Simulation summary

## Cs2CuNbSe4 (space group Fddd, No. 70), uniaxial strain ε = +3% along [001]
DFT-PBEsol results
lattice constant a: 5.724 Å
lattice constant b: 14.30 Å
lattice constant c: 25.92 Å
density: 4.622 g/cm³
mean distance to the nearest neighbour: 2.718 Å
shortest distance from Se to its first shell of neighbours: 2.410 Å
lab value: Cs2CuNbSe4 (Fddd): a = 5.804, b = 14.486, c = 25.418 Å (293 K, X-ray diffraction, on the paper's own axes)

## β-trisilicon tetranitride (space group P6_3/m, No. 176), at p = 9 GPa
HSE06@PBE results
theoretical smallest direct gap: 6.163 eV
lab value: Si3N4 (c (cubic), Fd-3m) at ambient pressure: band gap = 4.8 eV

## SnMoS4, sheet
DFT-PBE results
ionization potential: 5.94 eV

## GeSc2Te4 (space group I-4m2)
DFT (LDA) results
volume: 27.4 Å³/atom

## Ba2LaNbO6 (space group C2/m, No. 12), (001) in-plane biaxial strain of -3%
DFT-PBE results
theoretical smallest direct gap: 3.221 eV

## Cs2Cu2TiSe4 (space group P4_2/mcm, No. 132), (001)-plane biaxial strain: -3%, cell clamped out of plane
DFT (LDA) results
theoretical smallest direct gap: 1.534 eV

## ordered Hf0.5Zr0.5N (space group P-6m2, No. 187), (0001) in-plane biaxial strain of -3.6%
PET-MAD-S 1.6 (machine-learned potential) results
lowest optical phonon at the zone centre (negative if imaginary): 174.7 cm⁻¹

## niobium(III) nitride (space group I4_1md, No. 109)
DFT (LDA) results
remark: without LO-TO splitting
highest zone-center phonon: 596 cm-1

## Pb2SeSO6 (space group Pm, No. 6), (010) in-plane biaxial strain of +1%
DFT-PBEsol results
volume: 15.2 Å³/atom

## Ga2NAs (space group Cm, No. 8), (001) in-plane biaxial strain of +1%
DFT-r2SCAN results
longest distance from Ga to its first shell of neighbours: 2.391 Å
strain normal to the (001) plane: -0.775 %

## ZnSiPSb (space group R3m, No. 160)
PET-MAD-S 1.6 (machine-learned potential) results
lowest optical phonon at the zone centre (negative if imaginary): 65.14 cm⁻¹

## Ba2ZrTiO6 (space group P4/mmm, No. 123), (001) in-plane biaxial strain of -0.75%
DFT-PBE results
electron effective mass: 0.65 m_e

## ditungsten nitride (space group I4_1/amd, No. 141), using the Ta2N cell parameters
DFT-PBEsol results
density of states within about 0.2 eV of the Fermi level: 0.646 states/eV per atom

## tetragonal perovskite barium titanium oxide, using the PbTiO3 cell parameters
PET-MAD-S 1.6 (machine-learned potential) results
lowest optical phonon at the zone centre (negative if imaginary): 159.9 cm⁻¹

## InAlAsSb (space group Pmm2, No. 25), at p = 2 GPa
DFT-r2SCAN results
density of states within about 0.2 eV of the Fermi level: 0.358 states/eV per atom

## Al2AsPO8 (space group I-4), -1.2% biaxial strain in the (001) plane
DFT-PBEsol results
volume: 15.8 Å³/atom

## Ba2Bi2O2Se3 (space group C2/m, No. 12), ε = +1.5% along [010], all other strain components zero
DFT-PBEsol results
mean distance to the nearest neighbour: 2.496 Å
shortest distance from Ba to its first shell of neighbours: 2.607 Å
longest distance from Ba to its first shell of neighbours: 2.628 Å

## V4CP2 (space group P-62m, No. 189), uniaxial strain ε = -3% along [11-20]
DFT-PBE results
density of states within about 0.4 eV of the Fermi level: 0.634 states/eV per atom
energy relative to the unstrained cell: 10.09 meV/atom
uniaxial stress, positive in tension: -9.308 GPa

## AlGaHfMoO8 (space group Cm), +2.4% biaxial strain in the (010) plane
DFT-PBEsol results
volume: 12.7 Å³/atom

## MoFeCo2P2 (space group P-62m, No. 189), uniaxial strain ε = +3% along [0001]
DFT (LDA) results
magnetic moment: 0.38 μB/atom

## CaCu2S2 (space group I4/mmm, No. 139)
AM05 results
theoretical band gap: 0.92 eV

## InSb (space group Fm-3m), on the lattice of InAs
r²SCAN+SOC results
density of states within about 0.2 eV of the Fermi level: 0.446 states/eV per atom
mean Fermi velocity: 10.76 10⁵ m/s

## AuPAsI (space group Pmm2, No. 25)
DFT-PBEsol results
remark: without LO-TO splitting
highest zone-center phonon: 280 cm-1

## La5Sn3 (space group P6_3/mcm, No. 193)
SCAN results
remark: doubtful: it includes the strain energy of another functional's geometry
formation energy: -0.81 eV/atom

## Ti4CN (space group P2/c, No. 13)
DFT (LDA) results
volume: 12.4 Å³/atom

## pyrochlore yttrium hafnate (space group Fd-3m, No. 227)
PET-OMat-S (machine-learned potential) results
volume: 13.2 Å³/atom

## CdHgZn3Te5 (space group Cm, No. 8), uniaxial strain ε = +3% along [001]
GLLB-SC results
hole mass (harmonic mean over directions): 0.167 m_e

## IrPd2NiGe2 (space group P-4m2, No. 115), uniaxial strain ε = +1.2% along [100]
MACE-MPA-0 (machine-learned potential) results
energy relative to the unstrained cell: 0.375 meV/atom
uniaxial stress, positive in tension: 0.687 GPa

## NiTeSe (space group P3m1, No. 156)
DFT-PBEsol results
volume: 19.3 Å³/atom

## ordered Hg0.5Zn0.5S (space group P3m1, No. 156)
Stillinger-Weber (force field) results
remark: without LO-TO splitting
highest zone-center phonon: 449 cm-1

## W2Mo2Ge3Si5 (space group Pm, No. 6), uniaxial strain ε = +1% along [010]
DFT-PBEsol results
volume: 14.0 Å³/atom

## Ti4NbN5 (space group C2/m, No. 12), (010) in-plane biaxial strain of -1%
LAK results
density of states within about 0.2 eV of the Fermi level: 0.399 states/eV per atom